Crystal, Space group, System, Method, Remark, Result, experimental value
ordered ZnSn₀.₅Si₀.₅O₃, R3, "biaxially strained by +3% in the (112̄0) plane, cell otherwise fixed", HSE06@PBE, -, calculated minimum vertical band gap 3.348 eV, -
O₉Sr₃Ti₂Zr, P4/mmm, -, DFT-r2SCAN, doubtful, mh* (harmonic average over directions) 1.293 m_0, -
ZrWMo2N4, P-3m1, -, SCAN, "doubtful: the k-mesh, or the interpolation on it, may be too coarse", DOS within ~0.2 eV of EF 0.369 states/eV per atom, -
HfSnSi2O8, Immm, -, PBE+U, -, mh* (harmonic average over directions) 1.573 m_0, -
ordered In₀.₅Al₀.₅P, P4̄m2, -, DFT-PBEsol, -, average volume per atom 23 A^3/atom, -
Pb2SeTe, P2/m, P2/m order, GFN1-xTB (tight binding), -, energy difference ΔE with respect to the Pm ordered configuration 1.276 meV per atom, -
NbPtSSe₃, P3m1, -, r²SCAN+D3(BJ), -, average volume per atom 21 A^3/atom, -
Hf3ZrO8, Cmmm, -, DFT-r2SCAN, doubtful, electron effective mass 0.99 m_0, -
Ag₃AuIn, R3m, -, PET-OMAD-S (machine-learned potential), -, average volume per atom 18 A^3/atom, -
BaCaTi2O6, P4/mmm, +1.8% shear strain between [110] and [001], CHGNet 0.3.0 (machine-learned potential), -, elastic strain energy 0.703 meV per atom; τ 1.178 GPa, -
cubic CaMoO₃, -, -, DFT-PBEsol, -, average volume per atom 12 A^3/atom, CaMoO3 (Pnma): volume 11.84 Å³/atom (diffraction)
In₂O₃, C2/m, -2% (100) biaxial strain, DFT-r2SCAN, doubtful, mh* (harmonic average over directions) 3.087 m_0, -
CSi, Cm, -, TPSS, -, average volume per atom 11 A^3/atom, "CSi (24-layer polytype, R3m): volume 10.37 Å³/atom (diffraction)"
SnO, -, "sheet, +3% uniaxial strain along a shortest lattice vector", HSE06@PBE, -, CBM depth below vacuum 2.2 eV, -
GeO₈Zr₃, I4̄2m, -, WC, -, calculated bandgap 3.9 eV, -
HfPtS₂Se₂, Pm, under uniaxial strain of -1% in the [010] direction, PBE+D3(BJ), without LO-TO splitting, maximum zone-center phonon frequency (no LO-TO splitting) 330 cm-1, -
ordered CdS₀.₂₅Te₀.₇₅, Pmm2, -, Stillinger-Weber (force field), -, "isotropic shear modulus μ (Hill approximation) 22.86 GPa; E_VRH 58.86 GPa; isotropic Poisson ratio (VRH) 0.287; aggregate compressional wave velocity VP 3.664 km s⁻¹; speed of sound (shear waves, polycrystal) 2.002 km s⁻¹; Debye characteristic temperature from elastic data 210.6 K", -
Si-XII, -, -2% (0001) biaxial strain, PET-MAD-S 1.6 (machine-learned potential), without LO-TO splitting, maximum zone-center phonon frequency (no LO-TO splitting) 505 cm-1, "unstrained Si (diamond, Fd-3m): highest zone-centre phonon 15.56 THz (Raman spectroscopy)"
HfN₃Zr₂, P3̄m1, -, DFT-PBE, -, E_f -1.8 eV/atom, -
FeMn₂O₆, -, nanosheet, BLYP, not the ground state, electron work function 7.0 eV, -
CTi, Fm3̄m, fixed HfC cell, DFT-PBE, -, DOS within ~0.2 eV of EF 0.176 states/eV per atom; avg. Fermi velocity vF 5.363 10⁵ m/s; directionally averaged bare plasma frequency 3.273 eV; direction-averaged ρλ 25.85 10⁻¹⁶ Ω m², -
ordered Sn₀.₇₅Ge₀.₂₅Te, R3m, +1.2% (101̄0) biaxial strain, r²SCAN+rVV10, doubtful: the gap is so narrow that the bands may be crossed or inverted, calculated minimum vertical band gap 0.083 eV, -
ordered Sc₀.₅Al₀.₅N, C2/m, -, DFT-PBEsol, -, min. Sc–1NN distance 2.131 Å; largest Sc–ligand distance in the first coordination shell 2.250 Å, -
Al₂O₆SrTi, R32, 5 GPa, rSCAN, -, mh* (harmonic average over directions) 1.306 m_0, -